Simulation summary

crystal; space group; case; functional; remark; result; lab value
GeBi4Te7; P-3m1, no. 164; -3% equibiaxial strain in (0001), other strain components zero; DFT (LDA); -; theoretical smallest direct gap 0.504 eV; unstrained GeBi4Te7 (layered, alternating Bi2Te3 quintuple and GeBi2Te4 septuple layers, PbBi4Te7 type, P-3m1): band gap 0.17 eV (single crystal, 23 K, ARPES)
Ge3SiO8; P2/m, no. 10; -; HSE12s; -; theoretical smallest direct gap 4.875 eV; -
Mg3MoP4; Pmn21, no. 31; [100] axis strained uniaxially by +1%; DFT-HSE06; -; "theoretical smallest direct gap 1.492 eV; energy relative to the unstrained cell 0.319 meV/atom; uniaxial stress, positive in tension 0.432 GPa"; -
Mg2Sn2P3As; C2, no. 5; -; DFT-r2SCAN; -; theoretical smallest direct gap 1.552 eV; -
Bi2In2S5O; P1, no. 1; -2.25% equibiaxial strain in (010), other strain components zero; DD-PBE0; -; theoretical smallest direct gap 2.392 eV; -
CsAgPbF6; P312, no. 149; -; DFT-HSE06; -; theoretical smallest direct gap 3.482 eV; -
B2AsSb; P-4m2; +4.5% shear strain between [100] and [001]; GW (G0W0@HSE06); -; theoretical smallest direct gap 1.492 eV; -
Hg3Zn2Te5; I-4m2, no. 119; +2.4% [001] uniaxial strain, lateral dimensions fixed; DFT-r2SCAN; doubtful: the gap is so narrow that the bands may be crossed or inverted; theoretical smallest direct gap 0.137 eV; -